When orthorhombic ordered Bi2Te1.5S1.5 in Pmn2_1 is calculated with rVV10, the volume is 32.5 Å³/atom.

We ran r2SCAN+D3(BJ) on tetragonal NbF4 in I4/mmm and found that its volume is 13.1 Å³/atom.

We ran PET-OMAD-S (machine-learned potential) on monoclinic ordered CdSnAsP0.5Sb0.5 in C2 and found that its volume is 28.6 Å³/atom.

We ran DFT-PBEsol on PtPdAgSi in P4mm and found that its volume is 14.7 Å³/atom.

We ran vdW-DF2 on rhombohedral InLaS2 in R3m and found that its volume is 31.9 Å³/atom.

We ran PET-OMAD-S (machine-learned potential) on tetragonal Li2Te in P4/nmm and found that its volume is 20.8 Å³/atom. In experiments on Li2Te (Fm-3m), the volume is 22.93 Å³/atom (diffraction).

We ran PET-OMat-S (machine-learned potential) on orthorhombic Hg5ZnTe6 in I222 and found that its volume is 31.8 Å³/atom.

We ran HISS on cubic ZnCu4Sc in F-43m and found that its volume is 13.9 Å³/atom.